When Na5Al3F14 (space group P4/mnc) is calculated with GGA-PBE, the energy of formation is -3.23 eV per atom. Measurements on it find a formation enthalpy of -7580 kJ/mol, or -3.57 eV/atom (298 K, thermochemical tables).